Calculated properties

- trigonal VMgCaI6 (P312), (0001) biaxial strain, ε = +2%: r2SCAN+D3(BJ) (remark: without LO-TO splitting) highest optical phonon frequency at Γ 218 cm⁻¹
- orthorhombic SnSi5C2 (Amm2): GFN1-xTB (tight binding) (remark: doubtful: it relaxed to a cell whose proportions differ from the given one's by over 8%; without LO-TO splitting) highest optical phonon frequency at Γ 730 cm⁻¹
- tetragonal VBi2SbO8 (I-4): r2SCAN (remark: without LO-TO splitting) highest optical phonon frequency at Γ 794 cm⁻¹
- tetragonal Al3CuNiPt (P4mm): MACE-MPA-0 (machine-learned potential) (remark: without LO-TO splitting) highest optical phonon frequency at Γ 329 cm⁻¹
- tetragonal InAgGeSe4 (I-4), +1% [001] uniaxial strain: MACE-MPA-0 (machine-learned potential) (remark: without LO-TO splitting) highest optical phonon frequency at Γ 233 cm⁻¹
- monoclinic AlLaSeS (Pm), (001) biaxial strain, ε = +1.6%: r2SCAN (remark: without LO-TO splitting) highest optical phonon frequency at Γ 324 cm⁻¹
- orthorhombic Pb3O4 (Pbam), +4.5% [010] uniaxial strain: r2SCAN (remark: without LO-TO splitting) highest optical phonon frequency at Γ 503 cm⁻¹; vs experimental value: unstrained Pb3O4 (minium, P42/mbc): highest zone-centre phonon = 548 cm⁻¹ (powder, 295 K, micro-Raman)
- rhombohedral AuRbF6 (R-3m): r2SCAN (remark: without LO-TO splitting) highest optical phonon frequency at Γ 627 cm⁻¹
- Li3SbS4 (P-43m), -0.5% biaxial strain in the (001) plane: PBEsol (remark: without LO-TO splitting) highest optical phonon frequency at Γ 405 cm⁻¹
- ZrNbSi2As2 (P4mm): PET-OMat-S (machine-learned potential) (remark: without LO-TO splitting) highest optical phonon frequency at Γ 343 cm⁻¹
- FeB-type TiSi (Pnma), (001) biaxial strain, ε = +1%: SevenNet-l3i5 (machine-learned potential) (remark: without LO-TO splitting) highest optical phonon frequency at Γ 426 cm⁻¹
- InGa3PSb3 (P3m1): r2SCAN (remark: without LO-TO splitting) highest optical phonon frequency at Γ 318 cm⁻¹